LAK predicts that InVO3 [R3c] has a magnetization M of 0.4 μB/atom.

r2SCAN+D3(BJ) gives CuO2 [Fd-3m] a magnetization M of 0.3 μB/atom.

GGA-PBE gives ordered Sr0.5Ca0.5CoO2 [I4/mmm] (-0.75% equibiaxial strain in (110)) a magnetization M of 0.5 μB/atom.

WC gives PtNi [R-3m] a magnetization M of 0.5 μB/atom. Experiment gives Ni0.5Pt0.5 (alloy, Fm-3m) a saturation moment per atom of 0.22 μB (average moment per atom).

DFT-LDA gives FeNi2 [Cmmm] a magnetization M of 1.3 μB/atom. Measurements on FeNi2 (alloy, Fm-3m) find a saturation moment per atom of 1.444 μB (2 K, SQUID).

r2SCAN meta-GGA predicts that Li2CoGeO4 [P2/m] has a magnetization M of 0.4 μB/atom.

r2SCAN meta-GGA predicts that Ru3Ir2Co [P-3m1] (uniaxial strain ε = +0.75% along [0001]) has a magnetization M of 0.4 μB/atom.

DFT-LDA predicts that Cr3Fe3Ni2C2 [P-4m2] (+1.6% uniaxial strain along [110]) has a magnetization M of 0.5 μB/atom.

GGA-PBE predicts that HfTiV2O8 [Cmm2] (+2.4% uniaxial strain along [100]) has a magnetization M of 0.2 μB/atom.

WC predicts that Fe2Ni [Cmme] has a magnetization M of 1.7 μB/atom.

r2SCAN meta-GGA predicts that KCoPbO4 [Pnma] has a magnetization M of 0.0 μB/atom.

GGA-PBE predicts that NbCr2ZrP4 [Pm] (6 GPa) has a magnetization M of 0.6 μB/atom.

GGA-PBEsol gives Ba2MnVSb4 [I-4m2] (+3% equibiaxial strain in (001)) (remark: not the ground state) a magnetization M of 0.6 μB/atom.

PBE+U gives Gd4Zn3Si5 [P-6m2] a magnetization M of 2.4 μB/atom.

PBE+U predicts that GdIrIn4 [P21/m] has a magnetization M of 0.0 μB/atom.

GGA-PBE gives FeCoPd [I4mm] a magnetization M of 1.6 μB/atom.

PBE+U predicts that Ba5Co2SbO10 [P1] has a magnetization M of 0.3 μB/atom.

GGA-PBE gives ScFe3Co8Ga4 [R-3m] a magnetization M of 0.9 μB/atom.

GGA-PBE gives an isolated sheet of MnTe a magnetization M of 0.7 μB/atom.

PBE0 predicts that LiVF5 [C2/c] (magnetic ordering: ferromagnetic) has a magnetization M of 0.1 μB/atom.

PBE+U predicts that NaGd4FeO8 [Cmmm] has a magnetization M of 0.0 μB/atom.

PBE+U predicts that La4AgVO8 [Cmmm] has a magnetization M of 0.0 μB/atom.

GGA-PBE gives K4CrPtF12 [R-3m] (+1% equibiaxial strain in (0001)) a magnetization M of 0.1 μB/atom.

GGA-PBE predicts that MnFe2Ni9 [P4/mmm] (-1% equibiaxial strain in (001)) has a magnetization M of 1.2 μB/atom.

r2SCAN meta-GGA gives AuInMn3O8 [Cm] a magnetization M of 0.7 μB/atom.

RPBE predicts that hexagonal Laves phase HfFe2 has a magnetization M of 1.1 μB/atom. In the lab, HfFe2 (MgCu2 type, Fd-3m) shows a saturation moment per atom of 0.973 μB.

GGA-PBEsol gives PdFe2 [Fmmm] a magnetization M of 2.0 μB/atom.

GGA-PBEsol predicts that BaMnPAs [I4/mmm] (-1.6% equibiaxial strain in (110)) has a magnetization M of 0.0 μB/atom.

r2SCAN meta-GGA predicts that D019 MoCo3 has a magnetization M of 0.5 μB/atom.

LDA (VWN) gives CrTiN2 [P4/mmm] (lattice fixed to that of CrZrN2) a magnetization M of 0.7 μB/atom.

GGA-PBE gives MnFeGe4 [I422] (+2% biaxial strain in (100), no Poisson relaxation) a magnetization M of 0.5 μB/atom.

LAK gives Sr2TiFeO6 [Fm-3m] (remark: doubtful) a magnetization M of 0.4 μB/atom.